With HSE12, we obtain for a (110)-oriented surface of C54 TiGe2 (space group Fddd) (8.6 Å thin film) an E_vac − E_F of 3.89 eV.
Calculations on the (110) surface of IrCuAl2 (space group Cmme) (6.4 Å film) with r2SCAN yield a DOS near E_F (about ±0.2 eV) of 0.458 states/eV per atom.
Calculations on a neutral As-site vacancy in rhombohedral NiCo3As3S5 (space group R3) (24 atoms per supercell) with r2SCAN yield a DOS near E_F (about ±0.4 eV) of 0.300 states/eV per atom, an electron spin polarization in an energy window around E_F of 55.14 %, a net magnetic moment of the simulation cell (spin only) of 2.999 μB and a highest spin magnetic moment among all atomic sites of 1.232 μB.
Calculations on In-site Sb in thortveitite-type In2Si2O7 (sublattice concentration 1/10) with HSE06 yield a computed largest eigenvalue gap in the neighborhood of the Fermi level of 3.288 eV and a computed electronic gap between occupied and empty levels of 3.288 eV.
Calculations on orthorhombic LiO3 (space group Imm2) with r2SCAN+rVV10 yield a DOS near E_F (about ±0.2 eV) of 0.178 states/eV per atom and a mean carrier speed at the Fermi energy of 3.704 10⁵ m/s.
Calculations on N-site C (site 2 of 2) in hexagonal ZnHf4N3 (space group P63/mmc) (sublattice concentration 1/18) with r2SCAN yield a substitution energy E_sub of 1.20 eV.
In experiments on Y2Si2O7 (C2/m), the shear modulus is 65 GPa and the Young's modulus is 170 GPa. With SevenNet-0+D3(BJ) (machine-learned potential), we obtain for tetragonal Y2Si2O7 (space group P43212) a VRH shear modulus G of 63.69 GPa, a Young's modulus (Voigt–Reuss–Hill average) of 167.2 GPa, a single-crystal elastic constant C11 of 272.1 GPa, a single-crystal elastic constant C12 of 100.2 GPa, a single-crystal elastic constant C13 of 75.98 GPa and a single-crystal elastic constant C33 of 288.3 GPa.
Calculations on a neutral O interstitial in tetragonal Bi2AgPd9 (space group P4/mmm) (24 atoms per supercell) with r2SCAN yield a DOS near E_F (about ±0.4 eV) of 0.623 states/eV per atom.
Calculations on Cd-site Co in wurtz-stannite CdAg2SiS4 (sublattice concentration 1/4) with AK13 yield a net magnetic moment of the simulation cell (spin only) of 2.994 μB and a highest spin magnetic moment among all atomic sites of 2.517 μB.
Calculations on Pb substituting for Ag in Ag2GeS3 (space group Cm) (1 in 12) with PBEsol+D3(BJ) (remark: doubtful: it includes the strain energy of another functional's geometry) yield a substitution energy E_sub of -0.02 eV.
Calculations on orthorhombic GaMg3 (space group Cmcm) with PBEsol yield a ΔH_f of -0.11 eV/atom.
Calculations on a neutral Ag-site vacancy in hexagonal Zn2AgCa2P3 (space group P63/mmc) (48 atoms per supercell) with r2SCAN (remark: doubtful) yield a net magnetic moment of the simulation cell (spin only) of 0.250 μB and a highest spin magnetic moment among all atomic sites of 0.041 μB.
Calculations on orthorhombic PbO2 (space group Pnma) with HSE12s yield a DOS near E_F (about ±0.4 eV) of 0.025 states/eV per atom.
With r2SCAN, we obtain for the (101) surface of ScTi2Ga4 (space group I4/mmm) (16.6 Å film) a surface energy per unit area of 1.51 J/m^2.
With r2SCAN, we obtain for a neutral Cu vacancy (next to 2 Au and 10 Cu) in AuCu5 (space group P-62m) (36-atom cell) a DOS near E_F (about ±0.4 eV) of 0.289 states/eV per atom.
Calculations on a (110)-oriented surface of B2 NpAs (7.3 Å thin film) with PBEsol yield an E_vac − E_F of 3.75 eV.
Calculations on a neutral Hf-site vacancy in trigonal ZrHfSe3Te (space group P-3m1) (pure-element reservoirs, 36-atom supercell) with OFR2 (remark: doubtful: it includes the strain energy of another functional's geometry) yield an E_form of 7.43 eV.
Calculations on a 2D sheet of monoclinic TaHfTiSe6 (space group Cm) (thickness 1 layer) with rVV10 yield a DOS near E_F (about ±0.2 eV) of 0.457 states/eV per atom.
With HSE06, we obtain for Ga-site Si (9-fold site) in hexagonal Ga4Nb5 (space group P63/mcm) (sublattice concentration 1/16) a substitution energy E_sub of -0.73 eV.
With HSE06, we obtain for rhombohedral Cu8Ag (space group R-3) (remark: doubtful: it includes the strain energy of another functional's geometry) a ΔH_f of 0.05 eV/atom.
With PBEsol+DMFT, we obtain for a neutral H interstitial in hexagonal AlCo6Ta (space group P-6m2) (24 atoms per supercell) a maximum dynamically screened moment of a d shell in the paramagnetic state of 0.390 μB and a largest instantaneous d-shell magnetic moment of 1.475 μB.
With PBEsol, we obtain for a (010)-oriented surface of monoclinic ZrCu2Rb2S4 (space group C2/m) (5.7 Å thin film) a surface energy per unit area of 0.60 J/m^2.
With BLYP, we obtain for In substituting for Cr in L12 CrPt3 (space group Pm-3m) (1 in 8) (remark: doubtful: it includes the strain energy of another functional's geometry) a substitution energy E_sub of 0.14 eV.
Calculations on cubic BiCu4In4Sb3 (space group P-43m) with r2SCAN yield a cell volume per atom of 22.6 Å³/atom.